Q: What does r2SCAN give for calcite-type ScBO3 (R-3c, No. 167)?
A: The compression modulus is 176 GPa.
As measured, it has a bulk modulus of 166 GPa (synchrotron powder XRD in a diamond anvil cell at room temperature).

Task: estimate the r2SCAN result for Sc4NiTe (P21/m).
Answer: compression modulus 78 GPa

Task: estimate the r2SCAN result for chalcopyrite ZnSnP2 (I-42d, No. 122).
Answer: compression modulus 74 GPa
When it is measured, the bulk modulus is 69.4 GPa (chalcopyrite, 298 K).

Task: estimate the r²SCAN+rVV10 result for In3AlO6 (Ia-3, No. 206).
Answer: compression modulus 185 GPa

Task: estimate the r²SCAN+rVV10 result for Ti5Ga3 (P6_3/mcm, No. 193).
Answer: compression modulus 129 GPa

Task: estimate the r2SCAN result for TaBeB (P6_3/mmc, No. 194).
Answer: compression modulus 254 GPa

Q: What does r2SCAN give for Cu8Ti15WO40 (P1, No. 1)?
A: The compression modulus is 161 GPa.

Task: estimate the r²SCAN+rVV10 result for Sc3Sb2S (P-3m1).
Answer: compression modulus 81 GPa

Task: estimate the PBEsol result for LaRuSi3 (I4mm, No. 107).
Answer: compression modulus 126 GPa

Task: estimate the r2SCAN result for shandite-type Pd3Pb2S2.
Answer: compression modulus 67 GPa

Q: What does r²SCAN+rVV10 give for LiCaN (Pnma, No. 62)?
A: The compression modulus is 76 GPa.

Task: estimate the r²SCAN+rVV10 result for KPt2Se3 (P-3m1).
Answer: compression modulus 33 GPa

Task: estimate the r²SCAN+U result for O3-LiCrO2.
Answer: compression modulus 139 GPa
Experiment gives it a bulk modulus of 161 GPa.

Task: estimate the r²SCAN+rVV10 result for CuHg2Te3 (Imm2, No. 44).
Answer: compression modulus 50 GPa

Task: estimate the r²SCAN+rVV10 result for BaZn2Si2O7 (Cmcm, No. 63).
Answer: compression modulus 95 GPa

Task: estimate the r2SCAN result for scheelite-type NaCeMo2O8 (I-4, No. 82).
Answer: compression modulus 72 GPa

Task: estimate the r2SCAN result for Sc4Ni2In5 (P2/m, No. 10).
Answer: compression modulus 79 GPa

Task: estimate the PBEsol result for TiCrAs (P-62m, No. 189).
Answer: compression modulus 195 GPa

Task: estimate the r²SCAN+rVV10 result for BiZr4Te3 (Pmmn, No. 59).
Answer: compression modulus 50 GPa

Q: What does r2SCAN give for Ba2Ru3O10 (C2/m, No. 12)?
A: The compression modulus is 116 GPa.

Task: estimate the r2SCAN result for BaRhAl4 (Pmma, No. 51).
Answer: compression modulus 58 GPa

Q: What does r2SCAN give for SnIrS (P2_1/c, No. 14)?
A: The compression modulus is 144 GPa.

Q: What does r2SCAN give for CoIn3 (P42/mnm)?
A: The compression modulus is 83 GPa.

Task: estimate the r²SCAN+rVV10 result for cubic N2O4 (Im-3, No. 204).
Answer: compression modulus 14 GPa
When N2O4 (ionic nitrosonium nitrate) is measured, the bulk modulus is 45 GPa (zero-pressure value from equation of state).